Simulation summary

- K3BAs2 (C2/c): WC volume 30.2 Å³ per atom
- Au₂ZnSnSeTe₃ (Cm): MACE-MPA-0 (machine-learned potential) volume 31.3 Å³ per atom
- sulphur dioxide (SO₂) (Aea2): r2SCAN+D4 volume 16.9 Å³ per atom; vs measured: volume 18.45 Å³/atom (143 K, diffraction)
- V₂CSn MAX phase: mBEEF volume 13.3 Å³ per atom
- Ga₇N₃SbAs₃ (R3): GGA-PBEsol volume 17.5 Å³ per atom
- Ba₂SrCaS₄ (P2/m): AM05 volume 28.5 Å³ per atom
- InGa4AlAs6 (P3m1): GGA-PBEsol volume 23.6 Å³ per atom
- zirconium germanate (ZrGeO₄) (Cmmm), +1.5% isotropic strain within the (001) plane: r²SCAN volume 11.4 Å³ per atom; vs measured: unstrained ZrGeO4 (I41/a): volume 10.41 Å³/atom (diffraction)
- MgCd2Hg2Se5 (I-4m2), -2.4% uniaxial strain along [110]: HSE volume 28.5 Å³ per atom
- SrAu₂MgSn (I4̄m2): vdW-DF2 volume 27.0 Å³ per atom
- FrKAg₂Te₂ (P3̄m1): r²SCAN volume 35.4 Å³ per atom
- SRO (SrRuO₃) (I4/mcm), +0.5% isotropic strain within the (110) plane: HSE volume 12.0 Å³ per atom; vs measured: unstrained SrRuO3 (Pnma): volume 12.08 Å³/atom (diffraction)
- PdNb₂S₄Se₂ (C2/m): SCAN+rVV10 volume 20.3 Å³ per atom
- Sc₂SeS (P6₃/mmc): r2SCAN+rVV10 volume 18.8 Å³ per atom
- diiron boride (Fe₂B) (C2/m): r²SCAN volume 9.3 Å³ per atom; vs measured: Fe2B (I4/mcm): volume 9.24 Å³/atom (diffraction)
- Hf2CAs (R3m): TPSS volume 15.8 Å³ per atom
- PbGe₉ (Cm): HSE volume 24.5 Å³ per atom
- Pt₂CuAl (P4/mmm): HSE volume 13.8 Å³ per atom
- YMg₃Pt₄Sb₄ (P4̄3m): GGA-PBEsol volume 21.4 Å³ per atom
- Sc₂S₂Te (Immm): GGA-PBEsol volume 24.1 Å³ per atom
- SnSi₃Ge₄ (P3m1): GFN1-xTB (tight binding) volume 24.3 Å³ per atom
- Zn₂Zr₃O₈ (C2/m): rigid-ion Morse (force field) volume 13.0 Å³ per atom
- AgInZrTe₃ (P2₁/m): GGA-PBEsol volume 28.0 Å³ per atom
- RbLiH₂I₄ (I222): MACE-MPA-0 (machine-learned potential) volume 36.4 Å³ per atom
- V3Sn (P4/mmm): HSE volume 14.9 Å³ per atom; vs measured: V3Sn (Pm-3n): volume 15.35 Å³/atom (diffraction)
- Nb₂Mn₃Si (R3̄m): GGA-PBEsol volume 13.0 Å³ per atom
- Ta2O5 (C2/m), at 12 GPa: GGA-PBEsol volume 12.7 Å³ per atom; vs measured: Ta2O5 (Pmmm) at ambient pressure: volume 12.73 Å³/atom (diffraction)
- Mg2FeH6 (Fm-3m), at 5 GPa: r²SCAN volume 6.7 Å³ per atom; vs measured: Mg2FeH6 (Fm-3m) at ambient pressure: volume 7.38 Å³/atom (diffraction)
- GaSe (C2/m): rVV10 volume 25.6 Å³ per atom; vs measured: GaSe (P63/mmc): volume 24.13 Å³/atom (diffraction)
- InAl₃P₂Sb₂ (R3m), +1.5% isotropic strain within the (0001) plane: GGA-PBEsol volume 26.5 Å³ per atom
- Ga₅AlN₆ (Cmmm): r2SCAN+D3(BJ)-ATM volume 9.1 Å³ per atom
- B8 barium monoxide: vdW-DF-C09 volume 20.1 Å³ per atom